Calculated properties

We ran G0W0@r2SCAN (with r2SCAN's spin-orbit coupling added) on anti-Ruddlesden-Popper Ba4OSb2 (space group I4/mmm) and found that its calculated minimum direct band gap (G0W0+SOC) is 1.37 eV and its calculated Eg,dir − Eg (G0W0+SOC) is 0.00 eV. When the (10-11) surface of Ge3Te2Se (space group P-3m1) is calculated with r2SCAN+rVV10 (remark: perhaps lowered by a distortion), the specific surface energy is 0.37 J/m^2. When triclinic Bi14CrO24 (space group P1) is calculated with hybrid DFT (HSE06), the calculated bandgap energy is 3.22 eV. When monoclinic Ga2Ge2O8Sr (space group P2_1/c) is calculated with r2SCAN+rVV10, the calculated bandgap energy is 3.88 eV. When orthorhombic KO6SbTe (space group Imma) is calculated with DFT (r2SCAN), the elastic shear modulus is 87 GPa and the Young's modulus is 212 GPa. When the hexagonal Fe3Ta4(10-12) surface (space group P6/mmm) is calculated with DFT (r2SCAN), the WF is 4.20 eV. We ran DFT (r2SCAN) on the tetragonal OsSb5Ti10(112) surface (space group I422) and found that its specific surface energy is 1.51 J/m^2. We ran DFT (r2SCAN) on cubic CuNi2Te4 (space group Fd-3m) and found that its elastic shear modulus is 27 GPa and its Young's modulus is 72 GPa. We ran DFT (r2SCAN) on the orthorhombic BaBr2O6(110) surface (space group Fdd2) and found that its specific surface energy is 0.28 J/m^2. When Y4Ni3Al (space group Pmm2) is calculated with DFT (r2SCAN), the cell volume per atom is 21.2 A^3/atom. We ran DFT (r2SCAN) on tetragonal Mo2Si (space group I4/mcm) and found that its mass per unit volume is 8.44 g/cm3, its decomposition energy (negative if stable) is 61 meV per atom, its atomisation energy per atom is 5.62 eV/atom and its total density of states (TDOS) at EF is 0.72 per eV per atom. When hexagonal MgMoN2 (space group P6_3/mmc) is calculated with DFT (r2SCAN), the cell volume per atom is 9.6 A^3/atom. Measurements on it find a volume of 9.68 Å³/atom (298 K, diffraction). We ran HSE06 with spin-orbit coupling on zincblende BiGa (space group F-43m) and found that its SOC-induced band gap narrowing (HSE06) is 0.00 eV. When BaHg8 (space group I4/mmm) is calculated with the RPA on formation and cohesion (on r2SCAN's orbitals), the RPA cohesive energy is 0.84 eV/atom and the compound formation energy from RPA total energies is -0.282 eV/atom. We ran r2SCAN+U on cubic Cu3Mn4O12Sr (space group Im-3) and found that its conduction band edge spin splitting is 1.45 eV. We ran r2SCAN+rVV10 on tetragonal Bi2Ti4Zn (space group I4/mcm) and found that its maximum magnetic moment on an individual atom is 0.92 μ_B, its magnetization is 0.41 T, its abs(P(EF)) is 27 % and its energy gain of the FM state over the most stable alternative spin configuration is 14 meV per magnetic atom.